Simulation summary

GaAlAsSb (R3m), -3% biaxial strain in the (0001) plane by DFT (PBEsol) => cell volume per atom 25 Å3/atom
orthorhombic TiSi2O6 (C222, no. 21) by rigid-ion Morse (force field) => cell volume per atom 16 Å3/atom
orthorhombic indium antimonide (InSb) (Cmcm, no. 63) by PET-MAD-S 1.6 (machine-learned potential) => cell volume per atom 29 Å3/atom [experimental value: InSb (F-43m): volume 33.98 Å³/atom (diffraction)]
monoclinic Zn3S2Se (Cc, no. 9), -0.8% uniaxial deformation along [100] by Stillinger-Weber (force field) => cell volume per atom 21 Å3/atom
tetragonal Zr2SiN4 (I-42d, no. 122) by PET-MAD-S 1.6 (machine-learned potential) => cell volume per atom 13 Å3/atom
monoclinic Sn2Ge3Si3 (Cm, no. 8), -1% uniaxial deformation along [100] by GFN1-xTB (tight binding) => cell volume per atom 25 Å3/atom
Cd2SSe (R3m) by MACE-MPA-0 (machine-learned potential) => cell volume per atom 28 Å3/atom
trigonal HfZrSnO6 (P3m1, no. 156) by MACE-MPA-0 (machine-learned potential) => cell volume per atom 11 Å3/atom
LiAsO3 (R-3c), +0.5% biaxial strain in the (0001) plane by SevenNet-0 (machine-learned potential) => cell volume per atom 12 Å3/atom [experimental value: unstrained LiAsO3 (R-3): volume 9.48 Å³/atom (diffraction)]
rhombohedral YGa3O6 (R3, no. 146), biaxially strained by -3% in the (0001) plane by DFT (PBE) => cell volume per atom 11 Å3/atom
GeSi2N4 (R3m), +2.4% uniaxial strain along [1-100] by CHGNet 0.3.0 (machine-learned potential) => cell volume per atom 9 Å3/atom
hexagonal GeSiC2 (P-6m2, no. 187) by r²SCAN+rVV10 => cell volume per atom 15 Å3/atom
ScNbMo2Fe2 (Imm2), -0.5% uniaxial strain along [010] by DFT (PBE) => cell volume per atom 15 Å3/atom
hexagonal Al2NP (P-6m2, no. 187) by PBE+D3(BJ) => cell volume per atom 19 Å3/atom
B2 TiRu (Pm-3m, no. 221), at 1.5 GPa by PET-OMat-S (machine-learned potential) => cell volume per atom 15 Å3/atom [experimental value: TiRu (Pm-3m) at ambient pressure: volume 14.47 Å³/atom (diffraction)]
orthorhombic Ga3AlN2P2 (Cmm2, no. 35), biaxially strained by +1.2% in the (001) plane by DFT (PBEsol) => cell volume per atom 15 Å3/atom
monoclinic YSc2In3N6 (C2/m, no. 12) by DFT (PBEsol) => cell volume per atom 12 Å3/atom
tetragonal Ge2HfSnO6 (P4/mmm, no. 123) by SevenNet-l3i5 (machine-learned potential) => cell volume per atom 13 Å3/atom
cubic InGaO3 (Pm-3m, no. 221) by SevenNet-l3i5 (machine-learned potential) => cell volume per atom 11 Å3/atom [experimental value: InGaO3 (P63/mmc): volume 11.42 Å³/atom (diffraction)]
hexagonal Au2AgPd (P-6m2, no. 187) by SevenNet-l3i5 (machine-learned potential) => cell volume per atom 17 Å3/atom
GaGe (F-43m) by DFT (PBE) => cell volume per atom 25 Å3/atom
orthorhombic magnesium silicon nitride (Pna21, no. 33) by r²SCAN+D3(BJ) => cell volume per atom 10 Å3/atom
monoclinic Pb4Zn2SeTe5 (Pm, no. 6), +0.5% uniaxial deformation along [100] by DFT (PBE) => cell volume per atom 35 Å3/atom
rhombohedral PbZnS2 (R3m, no. 160) by DFT (PBEsol) => cell volume per atom 25 Å3/atom